Computed values

In$_3$AlGa$_2$P$_3$As$_3$ (No. 159) was studied in HSEsol, where its theoretical energy band gap equals 0.7 eV.

Mg$_6$AuCu (No. 123) was studied in LAK (remark: doubtful: it includes the strain energy of another functional's geometry), where its ΔH$_f$ equals -0.1 eV/atom.

Within r²SCAN, cubic perovskite CaRuO$_3$ is found to have a V/N of 12 Å^3/atom. Experimentally, CaRuO3 (Pnma) has a volume of 11.29 Å³/atom (diffraction).

matlockite-type SrFCl (P4/nmm) was studied in PBEsol, where its length of lattice vector a equals 4.092 angstrom, its lattice parameter c equals 6.916 angstrom, its calculated density equals 4.075 g/cm^3 and its mean nearest-neighbor separation equals 2.669 angstrom. Experiment gives it a = 4.126, c = 6.958 Å.